Simulation summary

At the GFN1-xTB (tight binding) level, ordered Ge<sub>0.5</sub>Si<sub>0.5</sub>C [P3m1] (+2% isotropic strain within the (0001) plane) shows a volume of 12 Å³/atom.
According to GFN1-xTB (tight binding), zinc blende GeC has a hole mass (harmonic mean over directions) of 0.433 m_e.
According to PBEsol, TiNbGe<sub>2</sub>Si<sub>2</sub> [F222] (ε_[010] = -1%, uniaxial) has a longest distance from Ge to its first shell of neighbours of 2.840 Å and a mean transverse strain of 0.095 %.
At the PBEsol level, HfSnSe<sub>4</sub> [P-4m2] (at 0.5 GPa) shows a change in volume of -0.765 %.
According to HSE06@PBE, SiGe5N8 [Pm] (-0.75% uniaxial strain along [001]) has a calculated smallest direct gap of 4.051 eV.
At the MACE-MPA-0 (machine-learned potential) level, Sc<sub>3</sub>InO<sub>6</sub> [R3] (-3.6% uniaxial deformation along [0001], cell otherwise fixed) shows an energy relative to the unstrained cell of 12.36 meV/atom and a uniaxial stress, positive in tension of -8.965 GPa.
At the PBEsol level, MgCd4O5 [Cm] (-1% uniaxial strain along [010]) shows an energy relative to the unstrained cell of 0.279 meV/atom and a uniaxial stress, positive in tension of -0.591 GPa.
At the r2SCAN level, α-Ta<sub>2</sub>C [P-3m1] (-1.5% isotropic strain within the (0001) plane) shows an energy relative to the unstrained cell of 12.01 meV/atom and a mean in-plane stress, positive in tension of -9.229 GPa.
According to HSE06, an atomically thin sheet of ordered Sn<sub>0.5</sub>Ge<sub>0.5</sub>Bi<sub>2</sub>Se<sub>4</sub> (biaxially strained in plane by +2.4%) (remark: doubtful) has a work function of 6.0 eV.
At the PBEsol level, ordered Sc<sub>0.5</sub>Al<sub>0.5</sub>N [P-6m2] (using the GaAlN<sub>2</sub> cell parameters) shows a calculated band gap of 1.6 eV.
At the PBEsol level, ordered Ba<sub>0.5</sub>Sr<sub>0.5</sub>TiO<sub>3</sub> [Amm2] shows a calculated smallest direct gap of 2.253 eV. Experiment gives Ba0.5Sr0.5TiO3 (alloy, Pm-3m) a smallest direct gap of 3.96 eV (film, optical transmittance).
At the WC level, NbMo3N4 [P2/m] shows an energy of formation of -1.0 eV/atom.